DFT results

With r²SCAN, we obtain for cobalt monosulfide (P6₃/mmc, #194) an average volume per atom of 14.6 Å³/atom.

Calculations on UCo₂ (Fd3̄m, #227) with GGA-PBEsol yield an average volume per atom of 13.2 Å³/atom. As measured, it has a volume of 14.16 Å³/atom (diffraction).